Crystal & Space group & System & Theory & Remark & V/N [Å3/atom] & lab value \\
\hline
Sc3S4 & I4/mmm, #139 & -0.8% biaxial strain in the (100) plane & DFT (PBEsol) & - & 18.7 & - \\
ordered In0.5Al0.25Ga0.25Se & P1, #1 & -0.8% biaxial strain in the (001) plane & DFT (PBEsol) & - & 25.6 & - \\
MgZn2N2 & P-3m1, #164 & - & PET-OMat-S+D3(BJ) (machine-learned potential) & - & 10.8 & - \\
paramelaconite (Cu4O3) & - & - & BEEF-vdW & doubtful & 12.7 & volume = 12.09 Å³/atom (diffraction) \\
MgSnF6 & Fm-3m, #225 & - & DFT (PBEsol) & - & 15.4 & - \\
Pb5SnSe6 & P-3m1, #164 & - & PET-MAD-S 1.6 (machine-learned potential) & - & 29.3 & - \\
ordered K1.5Rb0.5GeAs2 & Cm, #8 & +1% uniaxial strain along [100] & r2SCAN meta-GGA & - & 31.8 & - \\
ordered Hg0.2Zn0.8Te & R3m, #160 & - & HSE06 hybrid DFT & - & 30.2 & - \\
Cu4Si & I4/m, #87 & +2.25% uniaxial strain along [001] & DFT-LDA & - & 11.2 & - \\
ordered Ga0.5Al0.5AsSb2 & Cm, #8 & - & HSE06 hybrid DFT & - & 25.3 & - \\
Tl5P3S3 & Pmm2, #25 & - & MS1 & - & 29.0 & - \\
GeTe2 & P41212 & - & OFR2 & - & 32.9 & - \\
LaYInZn & F-43m, #216 & - & AM05 & - & 25.9 & - \\
Zr3Hg & Pm-3n & - & SCAN & - & 21.4 & volume = 21.48 Å³/atom (diffraction) \\
LaZnGa & P4/nmm, #129 & - & HISS & - & 24.0 & - \\
Ta2NbV3Mn6 & Cmmm, #65 & +3% biaxial strain in the (010) plane & r2SCAN meta-GGA & - & 13.3 & - \\
SnHg2TeSSe & P21, #4 & at 3 GPa & DFT (PBEsol) & - & 23.5 & - \\
Hg3Sb2BrCl & P1, #1 & - & rVV10 & - & 34.1 & - \\
Pb3CdSeTe3 & Amm2 & - & HSE06 hybrid DFT & - & 33.5 & - \\
Zr3Sn & Pm-3m & - & PBEsol+SOC & - & 21.5 & Zr3Sn (Pm-3n): volume = 22.31 Å³/atom (diffraction) \\
YInO3 & Cm, #8 & - & r2SCAN meta-GGA & - & 13.1 & YInO3 (P63cm): volume = 13.86 Å³/atom (diffraction) \\
Zr4AlGe & I422, #97 & - & r2SCAN meta-GGA & - & 20.5 & - \\
ordered Sc0.5Al0.5N & P-4m2, #115 & - & PET-MAD-S 1.6 (machine-learned potential) & - & 12.4 & - \\
In2Si2O7 & P21/c & - & DFT (PBEsol) & - & 11.9 & In2Si2O7 (C2/m): volume = 11.89 Å³/atom (300 K, diffraction) \\
Zr6CoSe2 & P-62m & - & AM05 & - & 18.7 & - \\
Y2Ni2Te & P-6m2, #187 & -1% biaxial strain in the (0001) plane & HSE06 hybrid DFT & - & 22.1 & - \\
K2In2PbSn & P4mm, #99 & - & r2SCAN meta-GGA & - & 34.2 & - \\
Ga4BiAs3 & P-43m & - & LC-ωPBE & - & 23.4 & - \\
Ca2C & Fm-3m, #225 & - & MS2 & - & 20.6 & - \\
LuCuSnS3 & P21/m & - & SG4 & - & 19.6 & - \\
GePb2Te3 & P-3m1, #164 & at 4 GPa & PET-OMAD-S (machine-learned potential) & - & 28.5 & - \\
BaHN & I4mm & - & PET-OMAD-S (machine-learned potential) & - & 17.0 & - \\